Simulation summary

r²SCAN run on HfTa2WC4 in R3m, -3% biaxial strain in the (0001) plane finished: average volume per atom = 10.8 Å3/atom
PBE run on vacancy-ordered double perovskite Cs2SnCl6 in Fm-3m, +2% biaxial strain in the (001) plane (remark: without LO-TO splitting) finished: ω_max(Γ) = 284 cm⁻¹; vs experimental value: unstrained Cs2SnCl6 (vacancy-ordered double perovskite, Fm-3m): highest zone-centre phonon 308 cm⁻¹ (powder, Raman spectroscopy)
PBEsol run on B2 CoFe in Pm-3m, +2% uniaxial strain along [111] finished: lattice constant a = 2.809 angstrom, ρ = 8.599 g cm⁻³, mean distance to the closest neighbouring atom = 2.420 angstrom, shortest Fe nearest-neighbour distance = 2.420 angstrom, maximum first-shell Fe–neighbour separation r_max = 2.473 angstrom, average transverse strain = -0.457 %; vs experimental value: unstrained CoFe (wairauite, Pm-3m): density 8.2 g/cm³; unstrained CoFe (simple cubic, Pm-3m): a = 2.85 Å
MACE-MPA-0 (machine-learned potential) run on LaBiFe₂O₆ (lanthanum bismuth iron oxide) in P4/mmm, no. 123 (remark: without LO-TO splitting) finished: ω_max(Γ) = 601 cm⁻¹
PET-OMAD-S (machine-learned potential) run on karrooite (MgTi₂O₅) in Cmcm, no. 63, biaxially strained by +2% in the (100) plane finished: average volume per atom = 11.6 Å3/atom; vs experimental value: unstrained MgTi2O5 (Cmcm): volume 11.37 Å³/atom (diffraction)
PBE+D3(BJ) run on Ti3MoS8 in P-6m2, +0.8% uniaxial strain along [11-20] finished: elastic strain energy = 0.476 meV atom⁻¹, uniaxial stress (tension positive) = 1.179 GPa
PBE run on NbSe₂ (niobium selenide), 2D slab, fixed MoSe₂ cell (remark: without LO-TO splitting) finished: ω_max(Γ) = 310 cm⁻¹
PET-MAD-S 1.6 (machine-learned potential) run on Ag-Cu-In compound AgCuIn₄ in I422, no. 97 finished: frequency of the lowest Γ-point optical mode (negative values denote imaginary frequencies) = 48.72 cm⁻¹
r²SCAN run on HfZrN (hafnium zirconium nitride) in Pm, no. 6, biaxially strained by +1.5% in the (001) plane finished: average volume per atom = 15.9 Å3/atom
LDA run on Cd₂ZnS₃ (cadmium zinc sulfide) in I-4m2, no. 119, uniaxial [100] strain of +3% finished: average volume per atom = 22.0 Å3/atom
PET-MAD-S 1.6 (machine-learned potential) run on rock-salt ScN, biaxially strained by -2.25% in the (001) plane finished: frequency of the lowest Γ-point optical mode (negative values denote imaginary frequencies) = 328.8 cm⁻¹
PBEsol run on La₂Ni₄Zn₃Ge₃ (lanthanum nickel zinc germanide) in P6/mmm, no. 191, biaxially strained by +1.2% in the (0001) plane finished: lattice strain perpendicular to the (0001) planes = -1.130 %
PBE run on PbSnSe₃ (lead tin selenide), 2D slab, +2.4% in-plane uniaxial strain perpendicular to the shortest lattice vector, other dimensions fixed finished: density of states within about 0.2 eV of the Fermi energy = 0.341 states/eV per atom
PBE run on ZrSn₃S₈ (zirconium tin sulfide) in R-3m, no. 166, uniaxial [0001] strain of +1.6% finished: average volume per atom = 24.7 Å3/atom
r²SCAN run on NbTaSi in Ima2 finished: ρ = 10.35 g cm⁻³, mean distance to the closest neighbouring atom = 2.603 angstrom, lattice constant a = 5.072 angstrom, cell length b = 6.184 angstrom, unit-cell edge length c = 6.181 angstrom, mean Nb-site bond distance (CN = 15) = 3.024 angstrom
PBE run on cubic CsPbBr₃, external pressure of 0.5 GPa finished: lattice constant a = 5.951 angstrom, ρ = 4.568 g cm⁻³, mean distance to the closest neighbouring atom = 3.222 angstrom; vs experimental value: CsPbBr3 (Pm-3m) at ambient pressure: a = 5.87 Å (diffraction); CsPbBr3 (orthorhombic, Pnma) at ambient pressure: density 4.87 g/cm³ (300 K)
vdW-DF run on ordered In₀.₅Ga₀.₅N in P3m1, no. 156 (remark: doubtful: it includes the strain energy of another functional's geometry) finished: formation energy from the elements = -0.20 eV per atom
rev-vdW-DF2 run on HfTiGe2 in Amm2, +3% shear strain between [001] and [100] finished: calculated energy band gap = 0.00 eV
CHGNet 0.3.0+D3(BJ) (machine-learned potential) run on TiGeO₄ in P-42₁m, no. 113, biaxially strained by -1.5% in the (001) plane finished: average volume per atom = 9.9 Å3/atom
PBE+D3(BJ) run on AlB₅N₅P in P3m1, no. 156, external pressure of 2 GPa finished: calculated energy band gap = 0.00 eV
SevenNet-0 (machine-learned potential) run on ordered Ga₀.₅Al₀.₅N in P3m1, no. 156, fixed InAlN₂ cell (remark: without LO-TO splitting) finished: ω_max(Γ) = 561 cm⁻¹
PBEsol run on millerite (NiS) in R3m, -2% biaxial strain in the (0001) plane finished: lattice strain perpendicular to the (0001) planes = 1.587 %
PET-MAD-S 1.6+D3(BJ) (machine-learned potential) run on YScN₂ (yttrium scandium nitride) in P-1, no. 2 finished: average volume per atom = 12.9 Å3/atom
PBE run on In₂AlPSb₂ in Cm, no. 8, biaxially strained by +1.6% in the (001) plane finished: average volume per atom = 31.0 Å3/atom
SevenNet-0+D3(BJ) (machine-learned potential) run on Mg₄Hf₂SnSiN₈ in P1, no. 1 finished: frequency of the lowest Γ-point optical mode (negative values denote imaginary frequencies) = 101.8 cm⁻¹
PBE run on ScGaB₂N₄ in P-42m, no. 111 finished: electron effective mass m* = 1.09 m0
PBEsol run on Mn₂PI in R-3m, no. 166, fixed Mn₂PBr cell finished: mean distance to the closest neighbouring atom = 2.419 angstrom, mean I-site bond distance (CN = 6) = 2.920 angstrom
PBEsol run on Rb₂NaBiF₆ (rubidium sodium bismuth fluoride) in P4/mmm, no. 123 (remark: doubtful) finished: frequency of the lowest Γ-point optical mode (negative values denote imaginary frequencies) = -77.74 cm⁻¹
SevenNet-l3i5 (machine-learned potential) run on HfTi4N5 in R-3m, -1.5% uniaxial strain along [11-20] finished: average volume per atom = 10.0 Å3/atom
HSE06@PBE run on Li₃P (lithium phosphide) in P6/mmm, no. 191 finished: calculated minimum vertical band gap = 2.180 eV
r²SCAN run on KCoF₃ (potassium cobalt fluoride) in P4/mmm, no. 123, external pressure of 4.5 GPa finished: net spin moment = 0.00 μB per atom
PBEsol run on dhcp Co in P6₃/mmc, no. 194 finished: ρ = 9.419 g cm⁻³, mean distance to the closest neighbouring atom = 2.444 angstrom, lattice constant a = 2.455 angstrom, unit-cell edge length c = 7.963 angstrom, mean Co-site bond distance (CN = 12) = 2.449 angstrom; vs experimental value: Co (hexagonal, P63/mmc): density 8.86 g/cm³ (single crystal, 298 K)